r2SCAN gives intermetallic ScAuIn (space group F-43m, #216) a second-order elastic constant C44 of 23.29 GPa, a VRH Poisson's ratio of 0.378, a longitudinal sound velocity v_l (polycrystalline) of 3.801 km/s, a polycrystalline shear wave velocity of 1.682 km/s and a Debye temperature from elastic constants of 198.9 K. PBEsol predicts that TlPbGaH6 (space group P3m1) has a direction-averaged hole mass m_h (harmonic mean) of 0.832 m0. r2SCAN predicts that NbRuC (space group P3m1) has a DOS within ~0.2 eV of E_F of 0.722 states/eV per atom, a mean carrier speed at the Fermi energy of 3.969 10⁵ m/s, a Drude plasma energy ħω_p averaged over directions of 5.084 eV, an in-plane Drude plasma frequency of 4.610 eV, a free-carrier plasma energy in the c direction of 5.920 eV and an orientationally averaged ρλ figure of merit of 8.253 10⁻¹⁶ Ω m². PET-OMAD-S (machine-learned potential) predicts that intermetallic Cu2Zn3 (space group P-3m1, #164) has a volume per atom of 14.0 Å³ per atom. When SrSi (Cmcm) is measured, the volume is 27.64 Å³/atom (diffraction). HISS gives CrB-type SrSi (space group Cmcm) a volume per atom of 27.4 Å³ per atom. r2SCAN gives ScZrRuIr (space group F-43m) a DOS within ~0.2 eV of E_F of 0.235 states/eV per atom, a Drude plasma energy ħω_p averaged over directions of 2.865 eV and an orientationally averaged ρλ figure of merit of 31.02 10⁻¹⁶ Ω m². PET-OMAD-S (machine-learned potential) gives Mo3Ag (space group Cmmm) a formation energy from the elements of 0.22 eV per atom. MN15-L gives NaAlNH (space group P63mc, #186) a direction-averaged hole mass m_h (harmonic mean) of 1.391 m0. GFN1-xTB (tight binding) gives r-BN (space group R3m) (-0.75% biaxial strain in the (0001) plane) a strain energy of 3.582 meV/atom and a mean biaxial stress (tension positive) of -8.402 GPa. HSE06 predicts that MnFeO2 (space group P4/mmm) has a DOS within ~0.2 eV of E_F of 0.172 states/eV per atom, a spin polarization around the Fermi energy of -47.61 % and a largest atomic spin magnetic moment of 3.988 μ_B. SevenNet-0 (machine-learned potential) gives intermetallic RhNiAg4 (space group Pmmm, #47) a bulk modulus K of 112 GPa. LAK gives intermetallic VCo (space group Pm-3m, #221) a DOS within ~0.2 eV of E_F of 0.360 states/eV per atom, a mean carrier speed at the Fermi energy of 2.649 10⁵ m/s, a spin polarization around the Fermi energy of 77.99 % and a largest atomic spin magnetic moment of 1.774 μ_B. r2SCAN gives Ba3SrTaNbSe9 (space group P3m1, #156) a formation energy from the elements of -1.57 eV per atom. PET-OMAD-S (machine-learned potential) gives LuAsO4 (space group I41/amd, #141) a bulk modulus K of 118 GPa. LDA predicts that Co3N (space group P6322) has a DOS within ~0.2 eV of E_F of 1.136 states/eV per atom, a spin polarization around the Fermi energy of -47.43 % and a largest atomic spin magnetic moment of 0.892 μ_B. r2SCAN gives Na2WO2F4 (space group C2/m) a formation energy from the elements of -2.64 eV per atom. In the lab, TeO2 (P41212) at ambient pressure shows a volume of 14.66 Å³/atom (diffraction). BEEF-vdW gives TeO2 (space group C2, #5) (pressure: 3 GPa) a volume per atom of 15.3 Å³ per atom. LDA gives MgGaAlSe2Te2 (space group P1, #1) a computed band-gap energy of 1.51 eV. r2SCAN predicts that magnesium aluminum gallium selenide (Mg3AlGaSe6) (space group R3m, #160) has a volume per atom of 24.5 Å³ per atom. vdW-DF3-opt1 gives calcium gold carbide (CaAuC2) (space group Amm2, #38) a computed band-gap energy of 0.00 eV. PBEsol gives Sn (space group Pm-3n, #223) a lowest zone-centre optic mode frequency (negative when imaginary) of -36.90 cm⁻¹. WC gives NaAgGa2Te4 (space group I-4) a lowest zone-centre optic mode frequency (negative when imaginary) of 22.00 cm⁻¹. OFR2 gives intermetallic ScYPt2 (space group P4/mmm, #123) a computed band-gap energy of 0.00 eV. PBEsol gives intermetallic SrIrZn2 (space group R3m, #160) (ε_biax = -3% in the (0001) plane) a DOS within ~0.2 eV of E_F of 0.428 states/eV per atom, a mean carrier speed at the Fermi energy of 4.147 10⁵ m/s, a strain energy of 28.19 meV/atom and a mean biaxial stress (tension positive) of -6.995 GPa. LDA gives intermetallic CoNiAl5 (space group Cm, #8) a computed band-gap energy of 0.00 eV. PBEsol gives intermetallic TaNbCo3Cu (space group R3m, #160) ((0001) biaxial strain, ε_∥ = +3%, ε_⊥ = 0) a lowest zone-centre optic mode frequency (negative when imaginary) of -88.71 cm⁻¹. PBEsol predicts that Ag2ZnSiS2Se2 (space group C2, #5) has a bulk modulus K of 65 GPa. HSE06 gives intermetallic Zr4PdAg (space group Cmmm, #65) (remark: without LO-TO splitting) a highest-frequency Γ mode without LO–TO splitting of 228 cm⁻¹. PBEsol gives high-temperature tetragonal NbPO5 (ε_biax = -0.8% in the (100) plane) a lowest zone-centre optic mode frequency (negative when imaginary) of -32.83 cm⁻¹. PBEsol predicts that Mg2GeO4 (space group I-42m, #121) has a static ε_r of 5.7. When unstrained V3Au (Pm-3m) is measured, the volume is 15.57 Å³/atom (diffraction). PBEsol gives A15 V3Au (ε_biax = -1.2% in the (001) plane) a volume per atom of 13.7 Å³ per atom. rVV10 gives N (space group C2/c, #15) (pressure: 8 GPa) a volume per atom of 12.6 Å³ per atom.